Q: What does PBEsol give for YAl2GaN4 (space group P2/m, no. 10)?
A: The volume is 10.1 Å³ per atom.

Q: What does rVV10 give for V2Sn2S6TeSe (space group P3m1)?
A: The volume is 22.8 Å³ per atom.

Q: What does PBEsol give for AgAu3 (space group Pm-3m, no. 221)?
A: The volume is 16.8 Å³ per atom.

Q: What does PET-MAD-S 1.6+D3(BJ) (machine-learned potential) give for lithium iodide (space group P63mc, no. 186)?
A: The volume is 31.5 Å³ per atom.
Experiment gives LiI (Fm-3m) a volume of 27.00 Å³/atom (diffraction).

Task: estimate the SevenNet-l3i5 (machine-learned potential) result for ordered Hf0.5Ti0.5O2 (space group Pc, no. 7).
Answer: volume 11.8 Å³ per atom

Q: What does PBE give for wolframite-type scandium tantalate?
A: The volume is 11.8 Å³ per atom.

Task: estimate the PET-MAD-S 1.6 (machine-learned potential) result for Ga2AlP3 (space group P3m1).
Answer: volume 20.3 Å³ per atom

Q: What does PBE give for TiRu2GeO8 (space group Immm, no. 71)?
A: The volume is 10.6 Å³ per atom.

Q: What does MACE-MPA-0 (machine-learned potential) give for CdMg3O4 (space group Amm2)?
A: The volume is 13.9 Å³ per atom.

Task: estimate the AM05 result for InAlGaAs3 (space group C2221, no. 20).
Answer: volume 24.6 Å³ per atom

Q: What does r2SCAN+D3(BJ)-ATM give for ordered SrZr0.5Ti0.5O3 (space group I4/m, no. 87)?
A: The volume is 12.8 Å³ per atom.

Task: estimate the PET-OMat-S (machine-learned potential) result for ordered Hf0.25Zr0.25Ti0.5O2 (space group P2, no. 3).
Answer: volume 13.0 Å³ per atom

Task: estimate the PBEsol result for Al4ZrTiO10 (space group Amm2).
Answer: volume 10.6 Å³ per atom

Task: estimate the SevenNet-0 (machine-learned potential) result for ordered BaHf0.5Zr0.5S3 (space group P4/mmm, no. 123).
Answer: volume 25.6 Å³ per atom

Q: What does GFN1-xTB (tight binding) give for Al4AsP3 (space group P63mc)?
A: The volume is 21.4 Å³ per atom.

Q: What does PBEsol give for YNiAl (space group P-62m, no. 189)?
A: The volume is 17.6 Å³ per atom.